Crystal  Space group  Functional  Mean atomic volume [Å^3/atom]  experimental value
Ca3Fe2Si3O12  Ia-3d  vdW-DF3-opt2  11  volume = 10.98 Å³/atom (350 K, diffraction)